DFT results

Q: What does PBEsol give for orthorhombic MoW$_{2}$Se$_{9}$ in Cmmm (remark: without LO-TO splitting)?
A: The ω$_{max}$(Γ) is 264 1/cm.

Q: What does PET-OMat-S (machine-learned potential) give for tetragonal PbGeC$_{2}$ in P-4m2 (uniaxial strain ε = +2% along [110]) (remark: without LO-TO splitting)?
A: The ω$_{max}$(Γ) is 609 1/cm.

Q: What does PET-MAD-S 1.6 (machine-learned potential) give for tetragonal Pt$_{5}$TlPb in P4/mmm (remark: without LO-TO splitting)?
A: The ω$_{max}$(Γ) is 156 1/cm.

Q: What does PBEsol give for rock-salt AgBr in Fm-3m (-0.5% biaxial strain in the (111) plane) (remark: without LO-TO splitting)?
A: The ω$_{max}$(Γ) is 90 1/cm.
In the lab, unstrained AgBr (Fm-3m) shows a highest zone-centre phonon of 85 cm⁻¹ (25 K, far-infrared reflection).

Task: estimate the PBE result for hexagonal PtPdSi in P-62m (-1% equibiaxial strain in (0001)) (remark: without LO-TO splitting).
Answer: ω$_{max}$(Γ) 383 1/cm

Q: What does r2SCAN+D3(BJ)-ATM give for hexagonal tungsten disulfide in P6$_{3}$/mmc (+2.4% equibiaxial strain in (0001)) (remark: without LO-TO splitting)?
A: The ω$_{max}$(Γ) is 430 1/cm.
Experiment gives WS2 (P63/mmc) a highest zone-centre phonon of 438 cm⁻¹ (at 300 K, by infrared reflectance, on a pressed pellet).

Q: What does Stillinger-Weber (force field) give for CdHgZnTe3 in P3m1 (remark: without LO-TO splitting)?
A: The ω$_{max}$(Γ) is 263 1/cm.

Task: estimate the r²SCAN result for calcite-type aluminum orthoborate (remark: without LO-TO splitting).
Answer: ω$_{max}$(Γ) 1266 1/cm

Task: estimate the PBE result for cubic perovskite potassium cadmium fluoride (remark: without LO-TO splitting).
Answer: ω$_{max}$(Γ) 405 1/cm

Task: estimate the PBEsol result for cubic strontium titanate (pressure: 5 GPa) (remark: without LO-TO splitting).
Answer: ω$_{max}$(Γ) 564 1/cm
When SrTiO3 (cubic perovskite, Pm-3m) at ambient pressure is measured, the highest zone-centre phonon is 544 cm⁻¹ (single crystal, 300 K, infrared ellipsometry).

Task: estimate the PBE result for Cs3RbPt2Cl12 in P-4m2 (+4.5% shear strain between [001] and [100]) (remark: without LO-TO splitting).
Answer: ω$_{max}$(Γ) 318 1/cm

Task: estimate the MACE-MPA-0 (machine-learned potential) result for hexagonal In$_{2}$GaTlTe$_{6}$ in P-6m2 (remark: without LO-TO splitting).
Answer: ω$_{max}$(Γ) 161 1/cm